GW (G₀W₀@PBE) run on carbon (space group Fd-3m) finished: calculated E_gap = 5.5 eV; vs measured: band gap = 5.5 eV (diamond, 300 K)
r²SCAN run on wurtzite gallium(III) nitride (space group P6_3mc), -0.5% (0001) biaxial strain finished: calculated E_gap = 2.3 eV; vs measured: unstrained GaN (hexagonal, P63mc): band gap = 3.4 eV
SCAN run on SnPbSi14 (space group P-42m) finished: calculated E_gap = 0.1 eV
HSE06@PBE run on GaAlN2 (space group P3m1), +2.4% (0001) biaxial strain finished: calculated E_gap = 3.8 eV
r²SCAN run on In3AlP4 (space group Pm) finished: calculated E_gap = 1.6 eV; vs measured: In3AlP4 (alloy, P63mc): band gap = 2.05 eV (nanostructure, 300 K, cathodoluminescence)
HSE06@PBE run on NaLiNb2O6 (space group R3) finished: calculated E_gap = 5.2 eV
MS2 run on strontium tin oxide (space group R-3), at the lattice parameters of CdSnO3 finished: calculated E_gap = 3.7 eV; vs measured: unstrained SrSnO3 (orthorhombic perovskite, Pnma): band gap = 4.27 eV (indirect)
GGA-PBEsol run on sodium indate (space group P3m1), P = 4 GPa finished: calculated E_gap = 0.0 eV; vs measured: NaInO2 (layered structure) at ambient pressure: band gap = 3.9 eV
PBEsol+SOC run on WSeTe, atomically thin sheet, strained -1.2% along both in-plane axes finished: calculated E_gap = 1.0 eV
HSE06+D3(BJ) run on Na2CuCl3 (space group P-3m1) finished: calculated E_gap = 3.7 eV
HSE06@PBE run on Al2CS (space group R3m), +1% uniaxial strain along [1-100], other dimensions held finished: calculated E_gap = 1.8 eV
GGA-PBE run on aluminium oxide (space group C2/m), at the lattice parameters of Ga2O3 finished: calculated E_gap = 3.4 eV; vs measured: unstrained Al2O3 (θ, C2/m): band gap = 7.4 eV
HSE run on Pt3S3Te2Se, sheet, +1% biaxial strain in its plane finished: calculated E_gap = 1.8 eV
WC run on HfWO5 (space group Pmma), P = 2.5 GPa (remark: doubtful: the gap is so narrow that the bands may be crossed or inverted) finished: calculated E_gap = 0.1 eV
HSE run on InGaAl2O6 (space group Cm), -1% biaxial strain in the (010) plane finished: calculated E_gap = 4.8 eV
WC run on TaRePb2Si2 (space group C2/m) finished: calculated E_gap = 0.0 eV
HSE run on YGaN2 (space group P3m1), P = 3 GPa finished: calculated E_gap = 1.9 eV
HSEsol run on Ba2TiSnO6 (space group P4/mmm), under uniaxial strain of +1.2% in the [001] direction finished: calculated E_gap = 3.1 eV
GGA-PBEsol run on SrHfBi2Sb4 (space group P4/mmm), +1% biaxial strain in the (001) plane finished: calculated E_gap = 0.0 eV
GGA-PBE run on NaAgCr2F8 (space group Immm) finished: calculated E_gap = 1.1 eV
LAK run on SrCd2Sb2 (space group P-3m1), at the lattice parameters of SrZn2Sb2 finished: calculated E_gap = 0.9 eV
HSEsol run on In3GaP4 (space group P-43m) finished: calculated E_gap = 1.4 eV; vs measured: In0.75Ga0.25P (P63mc): band gap = 1.6 eV (nanostructure, 10 K, photoluminescence assigned to band-to-band emission)
HSE06@PBE run on InGa2Al3P6 (space group Pm), +0.5% (010) biaxial strain finished: calculated E_gap = 2.2 eV
r²SCAN run on Nb5S8, atomically thin sheet, strained +3.2% along both in-plane axes finished: calculated E_gap = 0.0 eV